First-principles data

DFT-r2SCAN run on ZrW2AlC2 (P63/mmc) finished: V/N = 13 Å3/atom
DFT-r2SCAN run on Hf4Os3Zn (Im-3m) finished: V/N = 17 Å3/atom
DFT-r2SCAN run on Nb5GaSn3 (P63/mcm) finished: V/N = 19 Å3/atom
DFT-r2SCAN run on LuB3 (Amm2) finished: V/N = 10 Å3/atom
DFT-r2SCAN run on tungsten trioxide (Pnma) finished: V/N = 13 Å3/atom [experiment: WO3 (P21/c): volume = 13.22 Å³/atom (diffraction)]
DFT-r2SCAN run on TlSrInO4 (P21/m) finished: V/N = 14 Å3/atom
DFT-r2SCAN run on NaLa2CuGa2Ta2O12 (P42/n) finished: V/N = 12 Å3/atom
DFT-r2SCAN run on ScZr6N8 (Fm-3m) finished: V/N = 12 Å3/atom
DFT-r2SCAN run on Zr6Ni20P13 (P-6) finished: V/N = 12 Å3/atom [experiment: volume = 12.54 Å³/atom (diffraction)]
DFT-r2SCAN run on PbYTaO6 (P21/c) finished: V/N = 13 Å3/atom